Computed values

Compound; Space group; System; Method; Result; measured
CuF₂; #61; -1% [100] uniaxial strain; HSEsol; "calculated min. direct gap 4.837 eV; maximum atom-resolved spin moment 0.806 Bohr magnetons"; unstrained CuF2 (monoclinic distorted rutile, P21/c): ordered moment 0.75 μB (for Cu, neutron powder diffraction)
KCsSiF₆; #216; +1.5% [110] uniaxial strain; HSE06@PBE; calculated electronic band gap 9.39 eV; -
Cu₂CaSi₂; #139; -; DFT (PBEsol); ρλ along the c-axis 9.541 10⁻¹⁶ Ω m²; -
Pb2ZrTiO6; P4mm; -1% biaxial strain in the (001) plane; revPBE; calculated electronic band gap 2.47 eV; -
GeBi₂Sb₂Te₇; #156; (0001) in-plane biaxial strain of +3%; rev-vdW-DF2; "E_strained − E_unstrained 11.34 meV per atom; average in-plane stress (σxx + σyy)/2 (tensile > 0) 1.826 GPa"; -
LiScZn2O4; P4/mmm; -; PET-OMat-S (machine-learned potential); highest phonon frequency at q = 0 for the cell used in the calculation 626.2 cm⁻¹; -
orthorhombic GeSe; -; (100) in-plane biaxial strain of +2%; HSE06@PBE; calculated min. direct gap 1.524 eV; unstrained GeSe (Pnma): smallest direct gap 1.15 eV (single crystal, room-temperature absorption)
SnSbBr; P3m1; -; DFT-LDA; lowest zone-centre optic mode frequency (negative when imaginary) 49.30 cm⁻¹; -
gamma-GaSe; #160; (0001) in-plane biaxial strain of -1.2%; rev-vdW-DF2; effective mass of electrons 0.11 m₀; unstrained GaSe (phase not stated): electron mass 1.6 m_e (along c)
Ni; Fm-3m; -; EAM (force field); B0 180 GPa; bulk modulus 180 GPa (fcc)
Ni₄LaCsAs₄; #12; -; MACE-MPA-0 (machine-learned potential); ΔEf -0.49 eV/atom; -
MoWCo₂O₈; #3; -; DFT (PBE); V/N 11.0 Å^3/atom; -